Simulation summary

- Cd4S3Se3Zn2 [#156], [11-20]–[0001] shear strain: +3%: DFT-PBEsol calculated smallest direct gap 0.633 eV
- Li2SrSiO4 (lithium strontium orthosilicate) [#152]: mBJ hole mass (harmonic mean over directions) 4.195 m_e
- fluorite-type CoSi2 [Fm-3m], -4.5% biaxial strain in the (001) plane, other dimensions held: DFT (LDA) (remark: without LO-TO splitting) top optical phonon 429 cm⁻¹
- PbS2Ta [#194], biaxially strained by -1.6% in the (0001) plane: DFT-PBE strain normal to the (0001) plane 0.534 %
- Cd2Hg3S3Se2 [#160]: Stillinger-Weber (force field) shear modulus (Hill average) 27.14 GPa, Young's modulus (Hill average) 70.60 GPa, elastic constant C11 97.51 GPa, elastic constant C12 40.70 GPa, elastic constant C13 37.92 GPa, elastic constant C33 102.9 GPa
- CrN (chromium mononitride) [#187]: PET-MAD-S 1.6 (machine-learned potential) shear modulus (Hill average) 158.7 GPa, Young's modulus (Hill average) 397.5 GPa, elastic constant C11 492.0 GPa, elastic constant C12 142.3 GPa, elastic constant C13 122.1 GPa, elastic constant C33 667.9 GPa [lab value: CrN (B1-NaCl, Fm-3m): Young's modulus 400 GPa]
- CdZn4Se5 [R3m], -1.5% biaxial strain in the (0001) plane, other dimensions held: DFT-PBEsol mean distance to the nearest neighbour 2.436 Å, shortest distance from Se to its first shell of neighbours 2.414 Å, longest distance from Se to its first shell of neighbours 2.597 Å
- HfSiO4 (hafnium orthosilicate) [#187], under biaxial strain of +2% in the (10-10) plane, other dimensions fixed: DFT-r2SCAN static permittivity 3.8 [lab value: unstrained HfSiO4 (I41/amd): static permittivity 9.71 (powder, LCR meter at 1 MHz)]
- cubic barium titanium oxide, pressure: 3 GPa: DFT-r2SCAN calculated smallest direct gap 2.279 eV [lab value: BaTiO3 (Pm-3m) at ambient pressure: band gap 3.41 eV (thermal gap from high-temperature equilibrium conductivity (above 600 C), conductivity minimum vs PO2)]
- Mn7O12Rb [#204]: DFT-r2SCAN net moment 1.30 μB per atom
- Al2Cu [#123]: PBE+D3(BJ) (remark: doubtful: it includes the strain energy of another functional's geometry) energy of formation 0.03 eV per atom [lab value: Al2Cu (I4/mcm): formation enthalpy -9.75 kcal/mol (298 K)]
- Co2KMg9 [#191]: DFT-PBEsol density of states within about 0.4 eV of the Fermi level 0.714 states/eV per atom, spin polarisation near the Fermi level -2.95 %, largest spin moment on one atom 0.126 μB